When Y<sub>8</sub>C<sub>4</sub>Bi (#12) is calculated with DFT-r2SCAN, the 4d-projected local density of states at the Fermi level per eV per yttrium atom is 0.53, the 2p-projected local density of states at the Fermi level per eV per carbon atom is 0.088, the 6s-projected local density of states at the Fermi level per eV per bismuth atom is 0.025 and the 6p-projected local density of states at the Fermi level per eV per bismuth atom is 0.19.

When tristrontium magnesium disilicate (Sr<sub>3</sub>MgSi<sub>2</sub>O<sub>8</sub>) (#164) is calculated with DFT-r2SCAN, the V/N is 12.7 Å3/atom. When Sr3MgSi2O8 (P21/c) is measured, the volume is 12.78 Å³/atom (diffraction).